rhombohedral scandium indium nitride (Sc₃InN₄) [No. 166] | PBE0 | calculated minimum direct band gap 3.577 eV
rhombohedral Sb, under +4.5% shear between [0001] and [11̄00] | DFT (LDA) | strain energy Es 7.650 meV/atom | shear stress component 1.780 GPa
monoclinic indium gallium aluminum nitride (InGaAlN₃) [No. 9], -0.8% uniaxial strain parallel to [010] | DFT-PBE | lattice constant a 9.959 Å | b-axis length 5.674 Å | c lattice constant 5.337 Å | density ρ 5.585 g/cm3 | mean nearest-neighbor separation 1.958 Å | shortest Ga–X distance (X in the first shell) 1.968 Å
hcp Cd [P63/mmc] | WC | cell volume per atom 20.7 A^3/atom; vs expt.: volume = 21.59 Å³/atom (diffraction)
monoclinic SnSiO₄ [No. 4] | DFT-r2SCAN (remark: doubtful: it includes the strain energy of another functional's geometry) | heat of formation -2.20 eV per atom
monoclinic InSe | DFT (LDA) | cell volume per atom 24.9 A^3/atom
tetragonal intermetallic Th₃Al₂ [No. 127], under biaxial strain of +1.5% in the (001) plane | DFT-PBEsol | DOS near EF (about ±0.2 eV) 1.159 states/eV per atom | strain energy Es 4.702 meV/atom | direction-averaged in-plane stress σip (positive for tension) 1.952 GPa
trigonal Sc₂Al₃BN₆ [No. 156] | PBE0 | calculated minimum direct band gap 4.408 eV
monoclinic Ge₄STeSe₂ [No. 6], under biaxial strain of -1% in the (001) plane | rVV10 | maximum first-shell bond length around tellurium 2.871 Å | strain along the (001) plane normal 0.612 %
trigonal zirconium tin telluride (ZrSnTe₄) [No. 164] | r²SCAN+rVV10 | heat of formation -0.60 eV per atom
trigonal SnTiS₂Se₂ [No. 156] | GW (G0W0@PBE) | calculated minimum direct band gap 1.224 eV
In2Hf2O7 [C2/m] | DFT-PBE | electron effective mass 0.47 m_e
orthorhombic Mo₂Si₃Ge [No. 38] | PET-OMAD-S (machine-learned potential) | heat of formation -0.49 eV per atom
SnAl2GeO6 [R3] | DFT-PBEsol | calculated Eg 1.38 eV
rock salt KBr, under an applied pressure of 4 GPa | rSCAN | orientationally averaged effective hole mass (harmonic average) 1.086 m_e
trigonal cadmium magnesium selenide (Cd₂MgSe₃) [No. 156] | DFT-PBE | electron effective mass 0.11 m_e
SnGeO3 [C2/m], +1.5% biaxial strain in the (001) plane | rev-vdW-DF2 | electron effective mass 0.44 m_e
monoclinic hafnium niobium nitride (HfNbN₂) [No. 12], same cell size and shape as HfZrN₂ | MS2 | DOS near EF (about ±0.2 eV) 0.217 states/eV per atom
Ba2ZrSnO6 [P4/mmm] | rigid-ion Morse (force field) | cell volume per atom 14.4 A^3/atom
rhombohedral manganese iron oxide (Mn₃Fe₃O₈) [No. 166] | DFT-PBEsol (remark: not the ground state) | calculated Eg 0.00 eV
trigonal PtSeTe [No. 156] | DFT-PBE (remark: doubtful: it includes the strain energy of another functional's geometry) | heat of formation -0.36 eV per atom
trigonal molybdenum tungsten selenide (MoWSe₄) [No. 164], +1.2% uniaxial strain parallel to [112̄0] | HSE06@PBE | calculated Eg 1.18 eV; vs expt.: Mo0.5W0.5Se2 (monolayer, P63/mmc): optical gap = 1.57 eV (monolayer, 300 K, photoluminescence)
trigonal indium gallium sulfide (In₃GaS₄) [No. 156] | PET-OMat-S+D3(BJ) (machine-learned potential) | lowest zone-centre optic mode frequency (negative when imaginary) 22.27 cm-1
rhombohedral ZnGeO₃ [No. 160], same cell size and shape as ZnSiO₃ | PBE+D3(BJ) | mean nearest-neighbor separation 1.889 Å | avg. NN distance at the Ge site (6 neighbors) 1.942 Å
monoclinic GeSiO₄ [No. 5], under biaxial strain of -0.75% in the (001) plane | DFT-PBEsol (remark: doubtful) | orientationally averaged effective hole mass (harmonic average) 5.693 m_e
trigonal Mg₃SSe₂ [No. 156] | DFT-PBE | second-order elastic constant C13 31.33 GPa | second-order elastic constant C33 83.30 GPa | second-order elastic constant C44 14.81 GPa | VRH Poisson's ratio 0.340 | isotropic aggregate VP 5.012 km s⁻¹ | isotropic aggregate VS 2.468 km s⁻¹
orthorhombic tantalum niobium phosphide (TaNbP₂) [No. 44], under biaxial strain of -2% in the (010) plane | DFT-PBEsol (remark: without LO-TO splitting) | highest-frequency Γ mode without LO–TO splitting 412 cm-1
cubic indium aluminum oxide (InAlO₃) [No. 221] | DFT-r2SCAN | DOS near EF (about ±0.2 eV) 0.169 states/eV per atom
trigonal gallium aluminum phosphide (GaAlP₂) [No. 156] | DFT-PBEsol | cell volume per atom 20.3 A^3/atom
rhombohedral barium scandium nickel oxide (Ba₃ScNiO₆) [No. 167] | PBE+U | cell volume per atom 15.5 A^3/atom
VOBr, free-standing 2D crystal, biaxial strain ε∥ = -0.75% | BLYP | DOS near EF (about ±0.2 eV) 0.829 states/eV per atom | spin polarization P close to the Fermi level 100 % | maximum atom-resolved spin moment 1.869 μ_B
orthorhombic hafnium palladium silicide (Hf₃Pd₂Si₃) [No. 63] | DFT-PBE | heat of formation -0.88 eV per atom